Compound & Symmetry & System & measured & Method & Mean atomic volume [Å^3/atom] \\
\hline
ZrNbZn$_{6}$ & P4/mmm, tetragonal & - & - & optB88-vdW & 15.5 \\
V$_{2}$MoAu & P4/mmm, tetragonal & - & - & vdW-DF-cx & 14.7 \\
ordered Si$_{0.5}$Ge$_{0.5}$ & Iba2, orthorhombic & - & - & GGA-PBEsol & 19.3 \\
LiLaTe2 & P3m1 & - & - & GGA-PBEsol & 33.4 \\
VGeP & P4/nmm, tetragonal & - & - & HISS & 13.6 \\
GaAl$_{3}$P$_{3}$As & Pmm2, orthorhombic & - & - & optB88-vdW & 21.5 \\
MgYCuGa & F-43m, cubic & - & - & LDA & 17.8 \\
LaYW$_{2}$N$_{6}$ & Amm2, orthorhombic & - & - & GGA-PBEsol & 14.1 \\
ZrN & P-62m & - & ZrN (Fm-3m): volume 11.99 Å³/atom (diffraction) & LDA & 12.7 \\
GeSiCSn & Cc, monoclinic & at 5 GPa & - & HISS & 16.8 \\
rock-salt hafnium carbide & - & - & - & rMS-RPBEl & 12.5 \\
CsTl$_{2}$TaO$_{4}$ & Cm, monoclinic & - & - & SevenNet-l3i5 (machine-learned potential) & 25.0 \\
Pd$_{3}$In$_{2}$ & P-3m1, trigonal & - & - & r²SCAN+SOC & 18.8 \\
ordered PbSe$_{0.2}$Te$_{0.8}$ & R-3m, rhombohedral & - & - & r²SCAN & 33.7 \\
PtGa & P6$_{3}$/mmc, hexagonal & - & - & LDA & 16.2 \\
GaAl4P5 & I-4 & +0.8% biaxial strain in the (001) plane & - & GGA-PBEsol & 20.6 \\
TiO (titanium monoxide) & P-62m, hexagonal & +3% biaxial strain in the (0001) plane & unstrained TiO (Fm-3m): volume 9.11 Å³/atom (diffraction) & r²SCAN & 10.7 \\
chalcopyrite In$_{0.5}$Ga$_{0.5}$As & - & - & - & r²SCAN & 25.5 \\
CaPtSn & P4/nmm, tetragonal & - & - & SevenNet-l3i5 (machine-learned potential) & 25.4 \\
hexagonal antiperovskite Ba$_{3}$NSb & - & - & - & r²SCAN+SOC & 33.3 \\
TiNbGa$_{6}$ & P4/mmm, tetragonal & - & - & SevenNet-0 (machine-learned potential) & 16.0 \\
Zr$_{6}$Al$_{2}$GaN$_{3}$ & C2/m, monoclinic & - & - & SevenNet-0 (machine-learned potential) & 16.6 \\
N (nitrogen) & C222$_{1}$, orthorhombic & at 2 GPa & - & r²SCAN+D3(BJ)-ATM & 16.2 \\
Al$_{2}$B$_{3}$N$_{5}$ & Imm2, orthorhombic & +1% biaxial strain in the (001) plane & - & TM & 7.6 \\